Simulation summary

Co3Al2Si in P4/mmm; DFT (PBEsol); ΔH_f -0.63 eV atom⁻¹
orthorhombic LaFeO3 in Pnma; r2SCAN+U+rVV10; ΔH_f -2.87 eV atom⁻¹; vs lab value: formation enthalpy -1351 kJ/mol (compiled experimental thermochemistry)
(NH4)2S5 in P21/c; r2SCAN+rVV10; ΔH_f -0.30 eV atom⁻¹; vs lab value: (NH4)2S5 (phase not stated): formation enthalpy -69.4 kcal/mol (298 K)
ErMn2Ge2 in I4/mmm; r2SCAN meta-GGA; ΔH_f -0.56 eV atom⁻¹